Simulation summary

compound; space group; system; functional; remark; volume [Å³ per atom]; measured
Nb6SiC2N3; Amm2; +0.8% uniaxial strain along [001]; DFT-PBE; -; 12.2; -
Mo3ReS8; Pmm2; -4.5% biaxial strain in the (010) plane; GFN1-xTB (tight binding); doubtful: it relaxed to a cell whose proportions differ from the given one's by over 8%; 16.4; -
AlAg; Cmmm; at 5 GPa; DFT-r2SCAN; -; 16.0; AlAg (R-3m) at ambient pressure: volume 17.18 Å³/atom (diffraction)
Pt2Ge; P63/mmc; -; MACE-MPA-0 (machine-learned potential); -; 15.7; -
ordered In0.5Ga0.5S; P-6m2; -; PBE+D3(BJ); -; 23.9; -
HgTe; F-43m; -; AM05; -; 35.0; volume 34.01 Å³/atom (diffraction)
MoW2NbSe8; Imm2; -; GFN1-xTB (tight binding); -; 18.7; -
wurtzite LiI; -; -; WC; -; 32.0; LiI (Fm-3m): volume 27.00 Å³/atom (diffraction)
Ge2Ga2O5; P-3m1; at 1 GPa; DFT (LDA); -; 11.2; -
fluorite HfO2; -; -; PBE+D3(BJ); -; 10.9; volume 11.15 Å³/atom (diffraction)
Ni2PtPd; I4/mmm; -; PET-OMat-S (machine-learned potential); -; 13.2; -
FeCoB2; Pmn21; -0.5% biaxial strain in the (010) plane; DFT-PBE; -; 7.8; -
Ba3La2Bi3; P-4m2; -; MACE-MPA-0 (machine-learned potential); -; 43.0; -
rock-salt NaCl; Fm-3m; -; DFT-r2SCAN; -; 21.9; volume 22.43 Å³/atom (diffraction)
ordered Hg0.5Zn0.5S; P63mc; at 4.5 GPa; DFT-PBE; -; 21.8; -
MoNbTi2S8; C2/m; -1% biaxial strain in the (100) plane; GFN1-xTB (tight binding); -; 17.3; -